Computed values

Task: estimate the GGA-PBEsol result for a sheet of SnGe2Bi3Sb3Se12.
Answer: DOS within ~0.4 eV of E_F 0.157 states/eV per atom

Task: estimate the GGA-PBE result for a neutral single vacancy in hcp Ru (36-atom cell).
Answer: DOS within ~0.4 eV of E_F 0.888 states/eV per atom

Task: estimate the GGA-PBEsol result for Sn replacing Al (site 4 of 5) in Nb2Rh5Cu2Al5 intermetallic in P4mm (20% Sn) (remark: doubtful: the average over energy may be far from the value at the Fermi level itself, and can even change the other way).
Answer: DOS within ~0.4 eV of E_F 0.461 states/eV per atom

Q: What does PBEsol+D3 give for a neutral Si vacancy (3-fold site) in Si2CGe in P63mc (32-atom cell) (remark: doubtful)?
A: The DOS within ~0.4 eV of E_F is 0.195 states/eV per atom.

Q: What does GGA-PBEsol give for Br replacing Se (site 1 of 4) in TaNbS2Se2 in P3m1 (25% Br) (remark: doubtful)?
A: The DOS within ~0.4 eV of E_F is 0.553 states/eV per atom.

Q: What does GGA-PBE give for Co in Fm-3m?
A: The DOS within ~0.4 eV of E_F is 1.054 states/eV per atom, the spin polarisation of the electronic states near the Fermi level is -68.83 % and the max. atomic spin moment m_s is 1.657 μB.
Measurements on Co (cubic close-packed (fcc), nanocrystalline, Fm-3m) find an ordered moment of 1.8 μB (film, 21.6 nm, for Co, 300 K, SQUID magnetometry).

Q: What does GGA-PBE give for B replacing C in GeSiCSn in P3m1 (under -3% of biaxial strain in the (0001) plane (on the ordered crystal's own axes), 25% B)?
A: The DOS within ~0.4 eV of E_F is 0.103 states/eV per atom.

Q: What does GGA-PBEsol give for BaSrTiNbO6 in Pmmm?
A: The DOS within ~0.4 eV of E_F is 0.205 states/eV per atom and the excess enthalpy over a mechanical mixture of P4/mmm Sr2TiNbO6 and P4/mmm Ba2TiNbO6 is 2.466 meV per atom.

Q: What does optB88-vdW give for the neutral Al vacancy (site 2 of 4) in TiTaAl4 intermetallic in Amm2 (36-atom cell)?
A: The DOS within ~0.4 eV of E_F is 0.445 states/eV per atom.

Task: estimate the GGA-PBEsol result for substitutional P in hexagonal diamond Sn (1 in 36).
Answer: DOS within ~0.4 eV of E_F 0.221 states/eV per atom

Task: estimate the PBE+D3(BJ) result for a neutral S-on-Mo antisite (site 3 of 3) in molybdenum rhenium sulfide (Mo3ReS8) in Pmm2 (24-atom cell).
Answer: DOS within ~0.4 eV of E_F 0.405 states/eV per atom

Q: What does r2SCAN meta-GGA give for ThCr2Si2-type BaRu2As2 in I4/mmm?
A: The DOS within ~0.4 eV of E_F is 0.373 states/eV per atom.

Q: What does PW91 give for BaSrZrMnO6 in Pmmm (remark: not the ground state)?
A: The DOS within ~0.4 eV of E_F is 0.111 states/eV per atom, the spin polarisation of the electronic states near the Fermi level is 70.98 % and the max. atomic spin moment m_s is 2.796 μB.

Q: What does r2SCAN meta-GGA give for Y3ScCu4 intermetallic in Im-3m?
A: The DOS within ~0.4 eV of E_F is 0.643 states/eV per atom.

Task: estimate the DFT-LDA result for indium lithium oxide (InLiO) in P4/mmm (under -1.5% of biaxial strain in the (001) plane (on the ordered crystal's own axes)).
Answer: DOS within ~0.4 eV of E_F 0.164 states/eV per atom

Q: What does GFN1-xTB (tight binding) give for Ga replacing Si (site 3 of 5) in Si5C in P-6m2 (1 in 30)?
A: The DOS within ~0.4 eV of E_F is 0.130 states/eV per atom.

Task: estimate the vdW-DF2 result for Sb replacing Se (next to 3 Cr) in chromium platinum selenide (CrPtSe4) in P-3m1 (1 in 16).
Answer: DOS within ~0.4 eV of E_F 0.308 states/eV per atom, spin polarisation of the electronic states near the Fermi level 25.35 %, total magnetic moment per cell 9.859 μB and max. atomic spin moment m_s 2.862 μB

Q: What does rSCAN give for LiZn3 in P63/mmc (remark: doubtful)?
A: The DOS within ~0.4 eV of E_F is 0.207 states/eV per atom.

Q: What does GGA-PBE give for the neutral Si vacancy (site 5 of 8) in hafnium titanium tantalum silicide (HfTiTa2Si8) in Pm (24-atom cell)?
A: The DOS within ~0.4 eV of E_F is 0.312 states/eV per atom.

Task: estimate the GGA-PBE result for the neutral N vacancy in hafnium nitride (HfN) in I4/mmm (under -1% of biaxial strain in the (001) plane, 32-atom cell).
Answer: DOS within ~0.4 eV of E_F 0.305 states/eV per atom

Task: estimate the r2SCAN meta-GGA result for the neutral Pt vacancy (next to 1 Ge, 2 Pd, 2 Pt and 5 Si) in Pt3PdGeSi3 in Pm (32-atom cell).
Answer: DOS within ~0.4 eV of E_F 0.252 states/eV per atom

Q: What does PBE+D3(BJ) give for InSb3Te6 in Cm?
A: The DOS within ~0.4 eV of E_F is 0.217 states/eV per atom.

Task: estimate the GGA-PBE result for 1T-PtTe2 (remark: doubtful).
Answer: DOS within ~0.4 eV of E_F 0.380 states/eV per atom

Task: estimate the DFT-LDA result for the neutral F vacancy (site 2 of 2) in potassium iron fluoride (KFeF3) in I4/mcm (30-atom cell).
Answer: DOS within ~0.4 eV of E_F 0.677 states/eV per atom, spin polarisation of the electronic states near the Fermi level -99.76 %, total magnetic moment per cell 23 μB and max. atomic spin moment m_s 3.607 μB

Q: What does GGA-PBEsol give for Ni in Fm-3m?
A: The DOS within ~0.4 eV of E_F is 1.561 states/eV per atom, the spin polarisation of the electronic states near the Fermi level is -68.08 % and the max. atomic spin moment m_s is 0.693 μB.
In the lab, Ni (Fm-3m) shows an ordered moment of 0.6 μB (fcc, for Ni, 0 K, neutron diffraction).

Task: estimate the AM05 result for Pt2Ni2GeSi3 in P4mm (under -2% of biaxial strain in the (001) plane).
Answer: DOS within ~0.4 eV of E_F 0.297 states/eV per atom

Q: What does rev-vdW-DF2 give for H replacing F in silver subfluoride (Ag2F) in P-3m1 (25% H) (remark: doubtful)?
A: The DOS within ~0.4 eV of E_F is 0.149 states/eV per atom.

Task: estimate the GGA-PBE result for F substituting for C in Zr4C3N in Pm-3m (1 in 12).
Answer: DOS within ~0.4 eV of E_F 0.214 states/eV per atom

Q: What does GGA-PBEsol give for a neutral Zr-on-Hf antisite in ZrHfCN in R3m (28-atom cell)?
A: The DOS within ~0.4 eV of E_F is 0.237 states/eV per atom.

Q: What does r2SCAN+SOC give for Ge replacing Si in yttrium iridium silicide (YIr2Si2) in I4/mmm (1 in 10)?
A: The DOS within ~0.4 eV of E_F is 0.298 states/eV per atom.

Q: What does GGA-PBEsol give for Ag replacing Cu (site 1 of 2) in ε-Cu3Sn in Pmmn (16.7% Ag)?
A: The DOS within ~0.4 eV of E_F is 0.254 states/eV per atom.

Q: What does GGA-PBE give for W replacing Ta in tantalum phosphide (TaP) in P-6m2 (1 in 18)?
A: The DOS within ~0.4 eV of E_F is 0.178 states/eV per atom.